DFT results

Formula & Symmetry & System & Theory & Remark & Result & lab value \\
\hline
Al$_{3}$Co$_{4}$Ge & Pmmm & - & GGA-PBEsol & - & magnetic moment 0.17 μB per atom & - \\
C10H2F4O2Te & P-1 & - & r2SCANh & - & calculated band gap 3.52 eV & - \\
FeY$_{2}$BiO$_{6}$ & R3 & - & LDA & not the ground state & magnetic moment 0.50 μB per atom & - \\
ordered In$_{0.5}$Ga$_{0.5}$P$_{0.25}$Sb$_{0.75}$ & P3m1 & - & r²SCAN & - & calculated band gap 0.00 eV & - \\
ordered AsSbS$_{0.5}$Te$_{2.5}$ & - & two-dimensional crystal & HSE06 & - & calculated band gap 0.75 eV & - \\
Nd$_{2}$BaO$_{4}$ & Cmcm & - & MACE-MPA-0 (machine-learned potential) & - & formation energy -3.23 eV per atom & - \\
PbMgS2 & I-42d & - & GGA-PBEsol & - & electron effective mass 0.48 electron masses & - \\
Fe & Fm-3m & uniaxial strain ε = +1% along [111] & WC & doubtful: differences from other cells or methods may come from unequal k-meshes, smearings or other settings & largest spin moment on one atom 0.400 μB & unstrained Fe (γ (fcc), Fm-3m): ordered moment = 0.7 μB (for Fe, approximate, metastable γ-Fe at low temperature) \\
HgAg$_{2}$GeTe$_{4}$ & Pmn2$_{1}$ & - & mBJ & - & onset of strong absorption (10 per μm) 1.572 eV; reflectance at 589 nm 30.98 %; refractive index at 589 nm 3.254; extinction coefficient at 589 nm 0.872; refractive index at 193 nm 1.510; extinction coefficient at 193 nm 1.895 & - \\
moganite (SiO2) & C2/c & +3% uniaxial strain along [100] & r²SCAN & - & lattice constant a 14.22 Å; lattice constant b 4.849 Å; lattice constant c 8.853 Å; density 2.557 g/cm³; mean distance to the nearest neighbour 1.612 Å; shortest distance from O to its first shell of neighbours 1.609 Å & unstrained SiO2 (α): density = 2.6 g/cm³ \\
C5H4O3 & P21/c & at 6 GPa & HSE06+D3 & - & lattice constant a 4.770 Å; lattice constant b 5.440 Å; lattice constant c 14.64 Å; density 1.970 g/cm³; mean distance to the nearest neighbour 1.138 Å; shortest distance from C to its first shell of neighbours 1.070 Å & C5H4O3 (P21/c): a = 5.108, b = 5.854, c = 16.014 Å (120 K, X-ray diffraction, on the paper's own axes) \\
Ir3RhAl4 & P2/m & - & r²SCAN & - & reflectance at 589 nm 53.53 %; refractive index at 589 nm 2.743; extinction coefficient at 589 nm 3.099; refractive index at 193 nm 2.122; extinction coefficient at 193 nm 1.701 & - \\
C$_{52}$H$_{46}$Se$_{4}$ & P-1 & - & sX-LDA & - & calculated smallest direct gap 2.362 eV & - \\
Pt$_{4}$MoS$_{6}$Se$_{4}$ & P3m1 & - & r2SCAN+rVV10 & doubtful: two programs disagree under rev-vdW-DF2 & lattice constant c 27.23 Å & - \\
RuIrCo & P3m1 & at 12 GPa & BEEF-vdW & - & density of states within about 0.2 eV of the Fermi level 1.025 states/eV per atom; spin polarisation near the Fermi level -5.52 %; largest spin moment on one atom 1.659 μB & - \\
C15H30InN3O3S3 & P-1 & at 1.5 GPa & rVV10 & doubtful & hole mass (harmonic mean over directions) 5.193 m_e & - \\
hexagonal ZrO & - & under an applied pressure of 15 GPa & HSE12s & - & density of states within about 0.2 eV of the Fermi level 0.017 states/eV per atom & - \\
Cu$_{6}$Si & P4/mmm & - & LDA & - & volume 12.0 Å³ per atom & - \\
Pt$_{2}$VGe & I4/mmm & using the VNi$_{2}$Ge cell parameters & GGA-PBEsol & - & magnetic moment 0.28 μB per atom & - \\
pyrite-type SnO$_{2}$ & - & strained +3.38% in shear between [110] and [001] & QSGW & - & calculated band gap 3.49 eV & unstrained SnO2 (rutile, P42/mnm): band gap = 3.8 eV (powder, UV-vis-NIR diffuse reflectance) \\
AlZn$_{2}$ & C2/c & - & PET-OMAD-S (machine-learned potential) & - & volume 15.2 Å³ per atom & - \\
ordered In$_{0.25}$Al$_{0.75}$P$_{0.75}$Sb$_{0.25}$ & Pmm2 & uniaxial strain ε = -1% along [001] & rev-vdW-DF2 & - & calculated band gap 0.93 eV & - \\
ordered Ba$_{0.5}$Sr$_{0.5}$SnBr$_{6}$ & R-3m & - & SevenNet-0 (machine-learned potential) & doubtful: it relaxed to a cell whose proportions differ from the given one's by over 8% & volume 48.7 Å³ per atom & - \\
HfTiSi & P4/nmm & - & MACE-MPA-0 (machine-learned potential) & - & formation energy -0.47 eV per atom & - \\
AlVTi$_{5}$C$_{3}$ & R3m & uniaxial strain ∥ [0001]: +1%, transverse dimensions constant & GGA-PBEsol & - & density of states within about 0.2 eV of the Fermi level 0.602 states/eV per atom; spin polarisation near the Fermi level 16.67 %; largest spin moment on one atom 0.431 μB & - \\
Sc2H2FBr3 & P3m1 & +4.5% shear strain between [11-20] and [0001] & rev-vdW-DF2 & - & calculated smallest direct gap 2.933 eV & - \\
Sn$_{3}$Mg$_{3}$Se$_{2}$Te$_{4}$ & C2/m & - & PET-MAD-S 1.6 (machine-learned potential) & - & formation energy -0.69 eV per atom & - \\
theta-CuAl$_{2}$ & - & uniaxial strain ε = -2.25% along [100] & GGA-PBEsol & - & volume 14.4 Å³ per atom & unstrained CuAl2 (I4/mcm): volume = 14.96 Å³/atom (diffraction) \\
Al$_{5}$In$_{2}$Sb$_{6}$As & R3m & (0001)-plane biaxial strain: -4.5%, cell clamped out of plane & GGA-PBEsol & doubtful: two programs disagree under PBEsol & energy relative to the unstrained cell 52.33 meV/atom & - \\
C$_{6}$H$_{4}$BBrO$_{2}$ & C2/c & (001) biaxial strain, ε = -1.5% & DD-r2SCANH & - & calculated smallest direct gap 6.480 eV & - \\
Bi$_{2}$Sr$_{2}$BaO$_{6}$ & I4/mmm & - & GGA-PBEsol & - & lowest optical phonon at the zone centre (negative if imaginary) -74.35 cm⁻¹ & - \\
Cs3RbK2Bi2 & P3m1 & - & PET-MAD-S 1.6 (machine-learned potential) & - & bulk modulus 9 GPa & - \\